DFT results

ordered Hf0.25Zr0.75Se2 [#115]; MACE-MPA-0 (machine-learned potential); atomic volume 24.3 Å³/atom
indium(III) phosphide; Vashishta (force field); G_H 30.30 GPa; Young's modulus (Voigt–Reuss–Hill average) 79.76 GPa; single-crystal elastic constant C11 102.2 GPa; single-crystal elastic constant C12 57.35 GPa; single-crystal elastic constant C44 37.07 GPa; Voigt-Reuss-Hill Poisson ratio ν_VRH 0.316 [observed: shear modulus 34.3 GPa (isotropic average of measured elastic constants), Young's modulus 86 GPa, C11 101.1 GPa, C12 57.6 GPa (cubic ZnS structure), C44 44.2 GPa (zinc blende, 300 K), Poisson's ratio 0.36]
Zr3Si3N8 [#146], uniaxially strained by +1.6% along [0001], zero transverse strain; HSE06@PBE; calculated min. direct gap 3.763 eV
Mn2Fe3Pt3 [Pmm2]; r²SCAN; N(E) within ~0.2 eV of E_F 0.685 states/eV per atom; spin polarization P close to the Fermi level -49.34 %; largest local magnetic moment (spin contribution) 3.572 Bohr magnetons
GeSe, sheet, +3% biaxial strain in its plane; GGA-PBE; hole effective mass (harmonic mean over directions) 0.374 mₑ; E(ε) − E(0) 9.927 meV per atom; mean in-plane 2D stress (positive = tensile) 1.278 N/m
MoAl3 [I4/mmm]; r²SCAN; softest optical mode frequency at q = 0 (negative if unstable) 204.0 cm^-1
Ni6GaSn [#187], (0001) biaxial strain, ε_∥ = +3.6%, ε_⊥ = 0; SevenNet-l3i5 (machine-learned potential); E(ε) − E(0) 33.29 meV per atom; mean in-plane normal stress in the tension-positive convention 10.89 GPa
purple plague (AuAl2) [#225], -0.5% uniaxial deformation along [111]; EAM (force field) (remark: without LO-TO splitting); highest phonon wavenumber at q = 0 (without LO–TO splitting) 192 cm^-1
ZrPtSi [#129]; SevenNet-0 (machine-learned potential); energy relative to the ordered F-43m structure 269.3 meV per atom
BaPb [Cmcm], -1.6% biaxial strain in the (001) plane; GGA-PBEsol; cell parameter a 5.223 Å; b 12.47 Å; c-axis lattice parameter 4.845 Å; density 7.253 g cm⁻³; mean distance to the closest neighbouring atom 3.351 Å; minimum first-shell distance around Pb 3.112 Å [observed: BaPb (Cmcm): a = 5.29, b = 12.6, c = 4.78 Å (on the paper's own axes)]
ordered Hf0.5Zr0.5O2 [#18]; r²SCAN (remark: doubtful); mean distance to the closest neighbouring atom 2.038 Å
cadmium germanium nitride [#160], under biaxial strain of +2% in the (0001) plane; PET-OMAD-S (machine-learned potential); E(ε) − E(0) 6.564 meV per atom; mean in-plane normal stress in the tension-positive convention 3.837 GPa
ordered Sn0.6Si0.4 [#160]; GGA-PBEsol (remark: without LO-TO splitting); highest phonon wavenumber at q = 0 (without LO–TO splitting) 438 cm^-1
ordered Cd0.5Zn0.5Se [#160]; PET-OMAD-S (machine-learned potential); heat of formation -0.60 eV per atom
Mn4O3S3 [#155], (0001) biaxial strain, ε_∥ = +3%, ε_⊥ = 0; GGA-PBE; magnetization M 0.00 Bohr magnetons per atom
titanium aluminide [#129], +3% uniaxial deformation along [110]; GGA-PBEsol (remark: doubtful); E(ε) − E(0) 3.596 meV per atom
InGa5N6 [P3m1], -1.5% biaxial strain in the (0001) plane; r²SCAN; electron effective mass 0.17 mₑ
Sn2CGe [P-4m2]; r²SCAN; softest optical mode frequency at q = 0 (negative if unstable) 77.39 cm^-1
TaTiN2 [P-6m2]; PET-OMAD-S (machine-learned potential); softest optical mode frequency at q = 0 (negative if unstable) 188.8 cm^-1
AlBP2 [#164], under 8 GPa pressure; GGA-PBE; N(E) within ~0.2 eV of E_F 0.278 states/eV per atom
SrPbSn2O6 [#38]; MACE-MPA-0 (machine-learned potential); heat of formation -1.94 eV per atom
hexagonal vanadium diboride; LDA; N(E) within ~0.2 eV of E_F 0.382 states/eV per atom; ⟨v_F⟩ 5.135 10⁵ m/s
MnFe2CoNi8 [#25]; PW91; N(E) within ~0.4 eV of E_F 0.836 states/eV per atom; spin polarization P close to the Fermi level -35.55 %; largest local magnetic moment (spin contribution) 3.253 Bohr magnetons
cuprous bromide, nanosheet; PET-MAD-S 1.6 (machine-learned potential); average two-dimensional elastic modulus E_2D 24.93 N/m
Ti2PdZn [#123], under biaxial strain of -2% in the (001) plane; r²SCAN; atomic volume 15.3 Å³/atom
PdNiGaAg [#8]; SevenNet-l3i5 (machine-learned potential); heat of formation -0.14 eV per atom
AsGa3N4 [#156]; PET-OMat-S+D3(BJ) (machine-learned potential); softest optical mode frequency at q = 0 (negative if unstable) 35.50 cm^-1
In6Sb5N [#157], (0001) biaxial strain, ε_∥ = -3.6%, ε_⊥ = 0; SCAN; N(E) within ~0.4 eV of E_F 0.094 states/eV per atom
Al2NP [#160]; LDA; atomic volume 14.6 Å³/atom
ordered GeZr0.5Ti0.5O3 [#99]; GGA-PBEsol; atomic volume 12.9 Å³/atom
PtZr [#221]; EAM (force field); G_H 26.43 GPa; Young's modulus (Voigt–Reuss–Hill average) 74.92 GPa; single-crystal elastic constant C11 159.5 GPa; single-crystal elastic constant C12 147.2 GPa; single-crystal elastic constant C44 61.69 GPa; Voigt-Reuss-Hill Poisson ratio ν_VRH 0.417
Sr2TiVO6 [P4/mmm], +0.75% shear strain between [100] and [001]; r²SCAN; mean distance to the closest neighbouring atom 2.093 Å; minimum first-shell distance around Sr 2.730 Å; d_max from Sr to its first coordination shell 2.763 Å